LaPd2P2 (I4/mmm): calculated and measured properties

Lattice constant c
- calculated, GGA-PBEsol: 9.889 Å
- calculated, GGA-PBE: 9.998 Å
- expt.: 9.89 Å (powder XRD)
- expt.: 9.857 Å (ThCr2Si2 type, X-ray powder diffraction)

Lattice constant a
- calculated, GGA-PBE: 4.218 Å
- calculated, GGA-PBEsol: 4.156 Å
- expt.: 4.188 Å (ThCr2Si2 type, X-ray powder diffraction)